DFT results

RbF3 (rubidium fluoride) [#63] / r2SCAN+rVV10 / cell volume per atom 16.2 Å^3/atom
MgAuGa [F-43m] / DFT-r2SCAN / cell volume per atom 19.8 Å^3/atom; vs expt.: MgAuGa (P-62m): volume 17.62 Å³/atom (296 K, diffraction)
LaGaOI2 [#129] / rev-vdW-DF2 / cell volume per atom 28.7 Å^3/atom
LiAuAs2I8 [#5] / DFT-r2SCAN / cell volume per atom 38.0 Å^3/atom